Calculations on NaRuAsO6 (space group C2) with r²SCAN yield a formation energy of -1.24 eV per atom.
With r²SCAN, we obtain for orthorhombic Cu1 Er2 K1 Se4 (space group Cmcm) a volume of 25.0 Å3/atom. Experimentally, it has a volume of 24.69 Å³/atom (diffraction).